crystal & symmetry & case & expt. & method & remark & result \\
\hline
UO₂Br & Cmcm, No. 63 & - & volume 20.63 Å³/atom (diffraction) & MACE-MPA-0+D3(BJ) (machine-learned potential) & - & average volume per atom 20.7 Å³ per atom \\
Pt₃AgCu₄ & P2/m, No. 10 & - & - & EAM (force field) & - & bulk elastic modulus 165 GPa \\
BaZnIn & P-6m2 & - & - & r2SCAN & - & formation energy per atom -0.40 eV/atom \\
Fr₂NaLiSe₂ & P4̄m2, No. 115 & +1.5% axial strain in the [100] direction & - & r2SCAN & - & median optical transition energy E_med 5.951 eV; elastic strain energy 0.575 meV per atom; applied uniaxial stress (σ > 0 for tension) 0.416 GPa \\
monoclinic NiWO₄ & - & (010) biaxial strain, ε = -1% & - & r2SCAN & - & total magnetic moment per atom 0.33 μ_B/atom \\
Mg₂Hg₂ZnS₅ & R3m, No. 160 & - & - & r2SCAN & - & calculated direct band gap 0.899 eV \\
GeO₂ & C2/m, No. 12 & - & - & PBEsol & doubtful & direction-averaged hole mass mh (harmonic mean) 3.590 m0 \\
L10 TiRh & - & - & a = 2.988, c = 3.35 Å (diffraction); TiRh (phase not stated): density 8.31 g/cm³ & r2SCAN & - & lattice parameter along the a axis 2.941 Å; c-axis length 3.413 Å; mass per unit volume 8.481 g/cc; mean NN distance 2.690 Å; shortest center-to-vertex distance in the Ti coordination polyhedron 2.690 Å; distance from Ti to its farthest first-shell neighbor 2.941 Å \\
Zr3Cu & Pm-3m & - & - & PET-OMat-S (machine-learned potential) & - & average volume per atom 20.1 Å³ per atom \\
TaRhCoZn & F4̄3m, No. 216 & - & - & TM & - & total magnetic moment per atom 0.25 μ_B/atom \\
Na₃VSSe₃ & R3m, No. 160 & - & - & TASK & - & electron band mass 4.09 m0 \\
MgCu₂SiS₂TeSe & Cm, No. 8 & Cm ordered phase, 50% dissimilar pairs & - & r2SCAN & - & formation energy per atom -0.54 eV/atom \\
Rb₂AgBr₇ & I4/mmm, No. 139 & - & - & PBEsol & - & electron band mass 0.13 m0 \\
Nb₃Mn₅Co₃Al & P3m1, No. 156 & - & - & HSE06 & - & density of electronic states g(E) within roughly 0.4 eV on either side of the Fermi level 0.684 states/eV per atom \\
Nb₂RuIrO₈ & Imm2, No. 44 & - & - & HSE06 & - & total magnetic moment per atom 0.08 μ_B/atom \\
Ba₂Sr₂Zn & I4/mmm, No. 139 & - & - & r2SCAN & - & average volume per atom 48.8 Å³ per atom \\
Pt₁₀SnPb & Pmmm, No. 47 & - & - & PBEsol & - & θD^el 216.4 K \\
CrTi₂MoN₄ & R3m, No. 160 & - & - & MACE-MPA-0 (machine-learned potential) & without LO-TO splitting & ω_max(Γ) 545 cm⁻¹ \\
Ba3SrTi4O10 & I4/mmm & - & - & PBEsol & - & bulk elastic modulus 134 GPa \\
InSnTe & R3̄m, No. 166 & - & - & SevenNet-l3i5+D3(BJ) (machine-learned potential) & - & formation energy per atom -0.20 eV/atom \\
ZnSc₂GeN₄ & I4̄2m, No. 121 & - & - & N12 & - & average volume per atom 12.7 Å³ per atom \\
Ga3In4As4Sb3 & R3m & at 8 GPa & - & r2SCAN & - & calculated Eg 0.69 eV \\
SrPdCl₆ & R3̄m, No. 166 & - & - & HSE06 & doubtful: it relaxed to a cell whose proportions differ from the given one's by over 8% & calculated Eg 2.42 eV \\
Gd₆GeTe₃Se₂ & C2/m, No. 12 & - & - & MACE-MPA-0 (machine-learned potential) & not the ground state & bulk elastic modulus 58 GPa \\